| Compound | Symmetry | System | expt. | Method | Remark | Result |
|---|---|---|---|---|---|---|
| ordered Ba2Sb0.5P0.5 | P4/mmm | with the lattice vectors of Ba4AsP | - | GAM | - | calculated band gap 0.00 eV |
| MgAl2O4 spinel | Fd-3m | - | a = 8.08 Å (spinel, 299 K, X-ray diffraction), density 3.6 g/cm³ | hybrid DFT (HSE06) | - | lattice constant a 8.077 Å; density 3.587 g/cm³; mean distance to the nearest neighbour 1.919 Å; mean distance from Al to its 6 nearest neighbours 1.916 Å |
| BiTlAg2Cl6 | R3 | - | - | DFT (PBEsol) | doubtful | hole mass (harmonic mean over directions) 1.156 m_e |
| CuAg2GeS4 | I-4 | - | - | TM | doubtful: it includes the strain energy of another functional's geometry | formation energy -0.18 eV per atom |
| BaCaNi | P21/m | +1% uniaxial strain along [100] | - | GAM | - | volume 36.3 Å³ per atom |
| Zr3Mg | Pmm2 | - | - | DFT (PBEsol) | - | bulk modulus 81 GPa |
| MoSnW2S8 | P3m1 | - | - | r²SCAN+rVV10 | - | volume 19.1 Å³ per atom |
| ordered LaLuS2Te0.5Se0.5 | C2 | - | - | DFT (PBEsol) | - | highest zone-centre vibration of the computed cell 323.1 cm⁻¹ |
| TlNaS | P3m1 | - | - | PET-OMat-S (machine-learned potential) | - | elastic constant C44 0.53 GPa; Poisson's ratio (Hill average) 0.343; longitudinal speed of sound in a polycrystal 1.585 km/s; transverse speed of sound in a polycrystal 0.774 km/s; elastic Debye temperature 84.27 K |
| La4SnGe3 | Cm | -3% biaxial strain in the (010) plane | - | DFT (r2SCAN) | - | lowest optical phonon at the zone centre (negative if imaginary) 61.35 cm⁻¹ |
| ordered Mg0.5Zn0.5O | R-3m | +0.8% axial strain in the [0001] direction | Mg0.5Zn0.5O (alloy, P63mc): band gap 4.5 eV (film) | hybrid DFT (HSE06) | - | calculated smallest direct gap 4.009 eV |
| Sn2GaFe3 | P6/mmm | - | - | DFT (LDA) | - | calculated band gap 0.00 eV |